DFT results

A sheet of CeZrO2S2 (R3m) (1 layer) was studied in PBE+D3(BJ), where its cleaving energy equals 0.39 J/m^2.
β-Si3N4 (0001) (7.3-Å-thick slab) was studied in RPBE (remark: doubtful: it includes the strain energy of another functional's geometry), where its E_surf equals 2.50 J/m^2. In the lab, Si3N4 (phase not stated) shows a mean surface energy of 1.8 J/m² (clean powder).
In2AlAs2Sb (100) (Imm2) (4.4-Å-thick slab) was studied in HSE06+D3(BJ), where its conduction band minimum below the vacuum level equals 3.47 eV.
orthorhombic LaScO3 (Pnma) was studied in DFT-PBE, where its a-axis length equals 5.843 angstrom, its b equals 8.151 angstrom, its length of lattice vector c equals 5.700 angstrom, its theoretical density equals 5.673 g/cm³, its mean nearest-neighbor separation equals 2.171 angstrom and its minimum atomic pair distance r_min equals 2.114 angstrom. As measured, LaScO3 (Pnma) has a = 5.791, b = 8.095, c = 5.68 Å (diffraction, on the paper's own axes) and a density of 5.786 g/cm³ (perovskite, from unit-cell volume).
Within PBE+D3(BJ), the (100) surface of orthorhombic Cu2GeSe3 (Imm2) (6.0 Å film) (remark: doubtful) is found to have a WF of 5.10 eV.
CdMg2ZnSe4 (P-42m) was studied in WC (remark: doubtful: it includes the strain energy of another functional's geometry), where its mixing energy relative to CdZn3Se4 and CdMg3Se4 in the P-43m structure equals 6.468 meV per atom.
Within DFT-PBE, RuAg2 (111) (Fm-3m) (3.6-Å-thick slab) is found to have a mean nearest-neighbor separation of 2.629 angstrom, a slab thickness between the outermost nuclei of 1.349 angstrom and a minimum atomic pair distance r_min of 2.629 angstrom.
The (111) surface of fluorite-type PtAl2 (Fm-3m) (10.2 Å film) was studied in PET-OMAD-S (machine-learned potential), where its E_surf equals 1.20 J/m^2.
Sc2FeCoO6 (R3) was studied in DFT-PBEsol, where its elastic tensor component C44 equals 90.98 GPa, its frequency of the highest optical mode at Γ in the computed cell equals 643.4 cm^-1 and its largest on-site spin moment equals 3.648 μ_B.
Within r²SCAN+rVV10, a 2D sheet of Sn2SSe2Te (Pm) (2 monolayers) (remark: doubtful) is found to have an ionization potential (IP) of 5.75 eV.
fct FePt (110) (9.5-Å-thick slab) was studied in DFT-PBE, where its magnetization M equals 1.70 μB/atom.
chalcopyrite BeSiN2 (110) (8.6-Å-thick slab) was studied in rSCAN, where its conduction band minimum below the vacuum level equals 3.36 eV.
InAl2P3 (100) (Cmc21) (17.9-Å-thick slab) was studied in PBE+D3(BJ) (remark: doubtful: it includes the strain energy of another functional's geometry), where its E_surf equals 1.02 J/m^2.
Within AM05, face-centered cubic Tc is found to have an atomic volume of 14.0 Å³ per atom. In experiments on Tc (P63/mmc), the volume is 14.30 Å³/atom (diffraction).
A 2D sheet of PbSnO2 (P4/nmm) (2 monolayers) was studied in PBE0@PBE, where its conduction band minimum below the vacuum level equals 1.75 eV.
Within DFT-PBEsol, N substituting for O (next to 2 Mg and 2 Ti) in MgZrTiO5 (Amm2) (10% N) is found to have a net magnetic moment of the simulation cell (spin only) of 1 μ_B.
A 2D sheet of ordered GeS0.5Se0.5 (Pmc21) (1L) was studied in HSE06@PBE, where its calculated minimum direct energy gap equals 1.808 eV. When bulk GeS0.5Se0.5 (alloy, Pnma) is measured, the smallest direct gap is 1.38 eV (polarised absorption and photoreflectance).
Within PET-OMat-S (machine-learned potential), Nb_Ta (site 2 of 2) in TiTa3C4 (Pmmm) (1-in-12 replacement) is found to have an energy of substitution of 0.24 eV.
Sb_Pt (site 1 of 3) in a sheet of ordered PtS0.25Se1.75 (1-in-8 replacement) was studied in r²SCAN+rVV10 (remark: doubtful: it includes the strain energy of another functional's geometry), where its energy of substitution equals 0.91 eV.
Within SevenNet-l3i5 (machine-learned potential), LaYScAlO6 (I-4) is found to have a frequency of the highest optical mode at Γ in the computed cell of 730.8 cm^-1.
V_Fe^0 in FeSbAs (Pmn21) (24-site supercell, all Δμ = 0 relative to the elemental phases) was studied in DFT (LDA), where its defect formation enthalpy ΔH_f equals 1.52 eV.
The (110) surface of ZrGeTe4 (Cmc21) (11.5 Å film) was studied in DFT-PBE, where its conduction band minimum below the vacuum level equals 4.24 eV.
Ti2CSi (P21/m) was studied in PET-OMAD-S (machine-learned potential), where its lowest optical phonon frequency at Γ (imaginary shown as negative) equals 185.9 cm^-1.
Within DFT (r2SCAN), Pt2Pd2GeSi3 (Pm) is found to have an a-axis length of 5.650 angstrom, a b of 3.562 angstrom, a length of lattice vector c of 12.15 angstrom and a conventional unit cell angle β of 90.21 degrees.